{"compound": "HfMo2N3", "space_group": "C2/m, no. 12", "system": "uniaxial strain ε = +1.6% along [010]", "method": "PBEsol", "calculated band gap [eV]": 0.00}
{"compound": "cubic double perovskite Sr2GaSbO6", "system": "+2% biaxial strain parallel to (110)", "method": "PBEsol", "density [g/cm³]": 6.109, "mean distance to the nearest neighbour [Å]": 2.134, "shortest distance from O to its first shell of neighbours [Å]": 1.970, "longest distance from O to its first shell of neighbours [Å]": 2.021, "strain normal to the (110) plane [%]": -1.236, "experiment": "unstrained Sr2GaSbO6 (tetragonal, I4/m): density = 6.22 g/cm³"}
{"compound": "TiMo2N3", "space_group": "P-3m1, no. 164", "method": "PBE", "density of states within about 0.4 eV of the Fermi level [states/eV per atom]": 0.401, "shear modulus (Hill average) [GPa]": 218.0, "Young's modulus (Hill average) [GPa]": 533.6, "elastic constant C11 [GPa]": 540.2, "elastic constant C12 [GPa]": 172.3, "elastic constant C13 [GPa]": 194.6}
{"compound": "VAlO3", "space_group": "R-3, no. 148", "system": "-4.5% biaxial strain parallel to (0001)", "method": "PBEsol", "density of states within about 0.2 eV of the Fermi level [states/eV per atom]": 0.334, "spin polarisation near the Fermi level [%]": -90.70, "largest spin moment on one atom [μB]": 0.692, "energy relative to the unstrained cell [meV/atom]": 32.96, "mean in-plane stress, positive in tension [GPa]": -14.30}
{"compound": "CdHgS2", "space_group": "Pmn2_1, no. 31", "method": "PET-MAD-S 1.6 (machine-learned potential)", "shear modulus (Hill average) [GPa]": 14.05, "Young's modulus (Hill average) [GPa]": 38.96, "Poisson's ratio (Hill average)": 0.387, "longitudinal speed of sound in a polycrystal [km/s]": 3.538, "transverse speed of sound in a polycrystal [km/s]": 1.520, "elastic Debye temperature [K]": 173.2}
{"compound": "R8 silicon", "method": "LDA", "shear modulus (Hill average) [GPa]": 66.59, "Young's modulus (Hill average) [GPa]": 159.8, "energy relative to the Cmcm structure [meV/atom]": 21.32, "Poisson's ratio (Hill average)": 0.200, "Vickers hardness (empirical estimate) [GPa]": 10.05, "longitudinal speed of sound in a polycrystal [km/s]": 8.173, "experiment": "Si (Fd-3m): shear modulus = 64 GPa (300 K), Young's modulus = 160 GPa (300 K, nominal value), Poisson's ratio = 0.22 (298 K), Vickers hardness = 11.7 GPa (175 g load), longitudinal speed of sound = 8.47 km/s"}
{"compound": "RbSrMnO3", "space_group": "Cmce, no. 64", "method": "PBE+U", "lattice constant a [Å]": 5.918, "lattice constant b [Å]": 11.41, "lattice constant c [Å]": 12.55}
{"compound": "bronze-phase titania", "method": "PBEsol", "elastic Debye temperature [K]": 608.7, "experiment": "TiO2 (P42/mnm): Debye temperature = 781 K (from elastic constants, from Voigt-Reuss-Hill speeds of measured elastic constants)"}